Computed values

With r2SCAN, we obtain for Na₂LiSbSeS₃ [Cm] a mean distance d_avg of the 18 nearest atoms from the Li site of 3.675 Å. Calculations on tolovkite (IrSbS) with DD-r2SCANH yield a computed energy band gap of 2.1 eV. Calculations on AlGaO₃ [Cm] with PBEsol (remark: doubtful: it relaxed to a cell whose proportions differ from the given one's by over 8%) yield a bulk modulus of 140 GPa. Calculations on spinel Mg₂GeO₄ (biaxial ε∥ = +2%, (001) plane) with PBEsol yield an average volume per atom of 10 Å³/atom. Measurements on unstrained Mg2GeO4 (Fd-3m) find a volume of 10.01 Å³/atom (diffraction). Calculations on Al₂InN₃ [P3m1] ([0001] axis strained uniaxially by -2%) with r2SCAN yield a computed energy band gap of 1.8 eV. With LDA, we obtain for Bi₃Ba₂ [Immm] (under biaxial strain of +2% in the (001) plane, other dimensions fixed) an average DOS within approximately ±0.2 eV of the Fermi level of 0.517 states/eV per atom. Calculations on ζ′-SnAu₅ with HISS (remark: without LO-TO splitting) yield a highest phonon wavenumber at q = 0 (without LO–TO splitting) of 133 cm⁻¹. Calculations on InGeAsS [P3m1] with PET-OMAD-S+D3(BJ) (machine-learned potential) yield a bulk modulus of 38 GPa.